Simulation summary

HfTaTi2N4 [Cmmm], on the lattice of HfZrTi2N4 by hybrid DFT (HSE06) => calculated band gap Eg 0.0 eV
Ta2Nb2GeSi [P4mm], on the lattice of Ta2Zr2GeSi by hybrid DFT (HSE06) => lowest zone-center optical phonon frequency (negative if imaginary) 60.98 cm⁻¹
cadmium pyrophosphate [C2/m, no. 12] by hybrid DFT (HSE06) => average electron effective mass 0.43 mₑ
Ca2 Cl3 O2 [C2/m, no. 12], -3% uniaxial strain along [100], other dimensions held by DFT (r2SCAN) => mean density of states in a window of roughly ±0.2 eV centred on EF 0.635 states/eV per atom
VN2F4 [P-1] by r2SCAN+D3(BJ) => net spin moment 0.1 μB/atom
tetragonal scheelite BiVO4 [I41/a], +2% uniaxial strain along [001] by MACE-MPA-0 (machine-learned potential) => atomic volume 13 Å³ per atom [experiment: unstrained BiVO4 (Pbcn): volume = 13.44 Å³/atom (diffraction)]
Be3 S4 Te2 Zn3 [P3m1, no. 156] by PET-OMat-S (machine-learned potential) => VRH shear modulus G 35.90 GPa, aggregate Young's modulus Y (VRH) 90.85 GPa, single-crystal elastic constant C11 114.1 GPa, single-crystal elastic constant C12 42.86 GPa, single-crystal elastic constant C13 31.65 GPa, single-crystal elastic constant C33 141.2 GPa
Br2 Cd1 La2 O4 Pb1 [Amm2, no. 38] by hybrid DFT (HSE06) (remark: doubtful: it includes the strain energy of another functional's geometry) => ΔH_mix relative to LaPbO2Br (I4mm) and LaCdO2Br (I4mm) -3.005 meV per atom
Cl1 I4 Rb5 [Immm, no. 71] by DFT (r2SCAN) => average electron effective mass 0.36 mₑ
Ba1 Mg1 O2 [P3121, no. 152] by r2SCAN+D3(BJ) => atomic volume 17 Å³ per atom
Cu2TlAlSeS3 [P1] by PET-OMAD-S+D3(BJ) (machine-learned potential) => lowest zone-center optical phonon frequency (negative if imaginary) 55.29 cm⁻¹
Cu2HgSiSeS2Te [Cm], -1.5% uniaxial strain along [100] by TPSSh => calculated minimum direct band gap 1.013 eV
Al6 N8 Si1 Zn1 [P-42m, no. 111] by DFT (r2SCAN) => calculated minimum direct band gap 3.322 eV
C4 Hf1 Nb2 Ta1 [Pmmm, no. 47] by DFT (PBEsol) => formation energy per atom -0.8 eV per atom
2H-NbS2 [P63/mmc], +2.4% biaxial strain in the (0001) plane by HSE06+D3(BJ) => atomic volume 18 Å³ per atom
Al1 O4 Sc1 Zn1 [Imma, no. 74], on the lattice of ScZnGaO4 by DFT (r2SCAN) => mean nearest-neighbor separation 1.979 Å, avg. NN distance at the Al site (6 neighbors) 1.970 Å
Al1 In3 S2 Si2 [C2, no. 5] by DFT (r2SCAN) => calculated band gap Eg 1.3 eV
Al1 Cu3 Ga2 O6 [C2/m, no. 12] by GW (G0W0 from r2SCAN) => calculated band gap Eg 2.7 eV
Ca1 Ir3 Ti2 [P4/mmm, no. 123] by SevenNet-0 (machine-learned potential) (remark: without LO-TO splitting) => highest optical phonon frequency at Γ 239 cm⁻¹
Sc3AlN4 [Pm-3m], -2.25% uniaxial strain along [001] by B3LYP => calculated minimum direct band gap 1.801 eV
KBa2AsO5 [Immm] by r2SCAN+rVV10 => average electron effective mass 0.52 mₑ
Be1 Cd2 Te5 Zn2 [Imm2, no. 44] by DFT (r2SCAN) => static dielectric constant ε0 10
TiCu2Sn [I4/mmm], on the lattice of TiPd2Sn by DFT (r2SCAN) => mean density of states in a window of roughly ±0.2 eV centred on EF 0.736 states/eV per atom, average vF 3.386 10⁵ m/s, polarization-averaged intraband plasma energy 4.173 eV, ab-plane unscreened plasma frequency 4.187 eV, Drude ħω_p (c-axis component) 4.143 eV, direction-averaged resistivity scaling figure of merit (ρ0λ) 11.99 10⁻¹⁶ Ω m²
C1 Cu1 Mo2 [P63/mmc, no. 194], on the lattice of Nb2CuC by MS-B86bl => mean density of states in a window of roughly ±0.2 eV centred on EF 0.551 states/eV per atom
K2PdS2 [Immm] by GW (G0W0 from PBE) => calculated minimum direct band gap 3.038 eV
Mg1 Sc1 Ta1 [I4mm, no. 107] by HSEsol => calculated band gap Eg 0.0 eV
Cd2 Hg2 S1 Se1 Te2 [Amm2, no. 38] by DFT (PBEsol) => formation energy per atom -0.3 eV per atom
Nb2Cr [I4/mcm] by DFT (r2SCAN) => mean density of states in a window of roughly ±0.2 eV centred on EF 1.162 states/eV per atom
C2 Mg1 S1 Sc4 [P-6m2, no. 187] by DFT (PBEsol) => mean density of states in a window of roughly ±0.2 eV centred on EF 0.553 states/eV per atom
Br4 Ca1 Sr1 [Cmmm, no. 65] by TASK => calculated minimum direct band gap 6.641 eV
Al1 Cu1 Ta1 [Imma, no. 74] by LAK => mean density of states in a window of roughly ±0.2 eV centred on EF 0.476 states/eV per atom
Al1 Ga3 Se6 [P1, no. 1] by PET-OMAD-S (machine-learned potential) (remark: without LO-TO splitting) => highest optical phonon frequency at Γ 392 cm⁻¹